PBEsol predicts that HfTaNbN3 [I4mm] has a N(E) within ~0.2 eV of E_F of 0.382 states/eV per atom.
r²SCAN gives cubic LaB6 [Pm-3m] (at 2.5 GPa) a N(E) within ~0.2 eV of E_F of 0.122 states/eV per atom.
PBEsol predicts that CrB-type CaSi [Cmcm] has a N(E) within ~0.2 eV of E_F of 0.462 states/eV per atom, a Voigt–Reuss–Hill shear modulus of 41.00 GPa, a Young's modulus (Voigt–Reuss–Hill average) of 99.16 GPa, a VRH Poisson's ratio of 0.209, a polycrystalline longitudinal sound velocity of 6.742 km s⁻¹ and a transverse sound velocity v_t of the polycrystalline aggregate of 4.088 km s⁻¹.
WC predicts that tetragonal BaAgTeF [P4/nmm] has an electron effective mass of 0.25 m_0.
PBE gives cubic HfNiSi [F-43m] a volume of 16.2 Å3/atom.
LDA gives rock-salt SrS [Fm-3m] (+1.2% biaxial strain in the (001) plane) a m_h* (harmonic average over directions) of 0.493 m_0, an energy difference ΔE with respect to the unstrained lattice of 3.044 meV per atom and a mean in-plane stress σ_∥ (positive = tensile) of 1.677 GPa.
LDA predicts that marcasite-type RuP2 [Pnnm] has a bulk modulus of 216 GPa.
mBJ gives M'-YTaO4 [P2/c] an electron effective mass of 1.96 m_0.
r²SCAN predicts that delta′-NbN (+1% biaxial strain in the (0001) plane) has a lowest ω_opt(Γ) (< 0 if imaginary) of 163.3 cm⁻¹, a phonon contribution to the basal-plane electrical resistivity at room temperature of 19.99 uOhm cm, a phonon-limited resistivity along the c axis at room temperature of 15.88 uOhm cm, an electron-phonon interaction constant lambda of 0.197 and an electron MFP at room temperature of 14.39 nm. In experiments on unstrained NbN (fcc, Fm-3m), the resistivity is 78 μΩ cm. In experiments on unstrained NbN (phase not stated), the resistivity is 78 μΩ cm and the electron–phonon coupling constant is 0.95 (femtosecond pump-probe reflectivity).
PET-OMat-S (machine-learned potential) gives cubic WRuSi [F-43m] a polycrystalline longitudinal sound velocity of 5.622 km s⁻¹, a transverse sound velocity v_t of the polycrystalline aggregate of 2.606 km s⁻¹ and a Θ_D (elastic) of 343.3 K.
PBEsol gives Ba2AlTaO6 [Fm-3m] an electron effective mass of 0.84 m_0.
PET-OMat-S (machine-learned potential) gives rhombohedral CaZnC2O6 [R-3] an average κ_L at room temperature of 3.071 W m-1 K-1, a κ_L (⊥ c, 300 K) of 3.216 W m-1 K-1, a c-axis component of the lattice thermal conductivity tensor at room temperature of 2.780 W m-1 K-1 and a lattice thermal conductivity (κ_xx + κ_yy + κ_zz)/3 at room temperature with one isotope per element of 3.093 W m-1 K-1.
LDA predicts that Cs4ClF3 [Pm-3m] has a ΔE_f of -2.56 eV per atom.
PBEsol predicts that Sc2GaN3 [P-3m1] has a volume of 10.6 Å3/atom.
HSE06@PBE gives 2H-SnS2 [P-3m1] (-0.75% biaxial strain in the (0001) plane) (remark: doubtful: the cell may not be fully relaxed) a calculated energy gap of 2.12 eV. Experiment gives unstrained SnS2 (P-3m1) a band gap of 2.28 eV (single crystal, 300 K, indirect, XPS and IPES).
PW91 predicts that ThCr2Si2-type BaCu2S2 (-1.5% biaxial strain in the (001) plane) has a calculated direct band gap of 0.394 eV. In experiments on unstrained BaCu2S2 (α, Pnma), the band gap is 2.3 eV.
r²SCAN predicts that orthorhombic ZrTiN [Pmn21] has a ΔE_f of -1.37 eV per atom.
RPBE predicts that beta-brass (CuZn) [Pm-3m] (at 12 GPa) has an average band velocity magnitude at E_F of 13.55 10⁵ m/s, an unscreened plasma energy averaged over polarisation directions of 9.768 eV and a direction-averaged ρλ of 7.043 10⁻¹⁶ Ω m².
LDA gives hexagonal close-packed Ru a volume of 13.1 Å3/atom. In experiments on Ru (P63/mmc), the volume is 13.55 Å³/atom (diffraction).
revPBE gives cubic BAs [F-43m] (at 5 GPa) an electron effective mass of 0.29 m_0.
r²SCAN predicts that cubic Na [Im-3m] has a room-temperature resistivity of 3.0 uOhm cm. Experiment gives it a resistivity of 4.77 μΩ cm (polycrystal, 293 K, handbook value).
PBEsol predicts that cubic CoCuIn2 [Fm-3m] has a lowest ω_opt(Γ) (< 0 if imaginary) of 107.1 cm⁻¹.
PET-OMat-S (machine-learned potential) gives tetragonal ordered Sc0.5In0.5N [P4/mmm] (at 12 GPa) a volume of 11.6 Å3/atom.
PBEsol gives tetragonal WCo2Ag [P4/mmm] a Θ_D (elastic) of 309.5 K.
r²SCAN gives cubic Tl3TaS4 [I-43m] a volume of 29.0 Å3/atom. In the lab, it shows a volume of 28.20 Å³/atom (diffraction).
AM05 predicts that cubic CaNiCl3 [Pm-3m] (remark: doubtful: it includes the strain energy of another functional's geometry) has a ΔE_f of -1.20 eV per atom.
r²SCAN predicts that rock-salt CsF [Fm-3m] (at 4 GPa) has a calculated energy gap of 6.01 eV. Measurements on CsF (Fm-3m) at ambient pressure find a band gap of 10.0 eV.
PET-MAD-S 1.6 (machine-learned potential) predicts that trigonal TaVC [P3m1] has a Voigt–Reuss–Hill shear modulus of 117.7 GPa, a Young's modulus (Voigt–Reuss–Hill average) of 300.2 GPa, a single-crystal elastic constant C11 of 424.0 GPa, a single-crystal elastic constant C12 of 95.96 GPa, a single-crystal elastic constant C13 of 128.5 GPa and a single-crystal elastic constant C33 of 453.1 GPa.
optB86b-vdW predicts that tetragonal NaZnSb [P4/nmm] (at 3 GPa) has a N(E) within ~0.2 eV of E_F of 0.094 states/eV per atom.
PBEsol predicts that rock-salt ScAs [Fm-3m] (remark: without LO-TO splitting) has a highest-frequency Γ mode without LO–TO splitting of 248 cm⁻¹.
PBEsol gives tetragonal ZrScN2 [P4/mmm] (1 + 1 superlattice) (remark: doubtful) a room-temperature resistivity of 9.9 uOhm cm.
PBEsol predicts that cubic BeZn3Te4 [P-43m] has a Voigt–Reuss–Hill shear modulus of 27.36 GPa, a Young's modulus (Voigt–Reuss–Hill average) of 70.05 GPa, a Γ-point frequency of the computational cell's topmost phonon branch of 429.3 cm⁻¹, a mixing energy relative to ZnTe and BeTe in the F-43m structure of 11.63 meV per atom, a VRH Poisson's ratio of 0.280 and a polycrystalline longitudinal sound velocity of 3.990 km s⁻¹.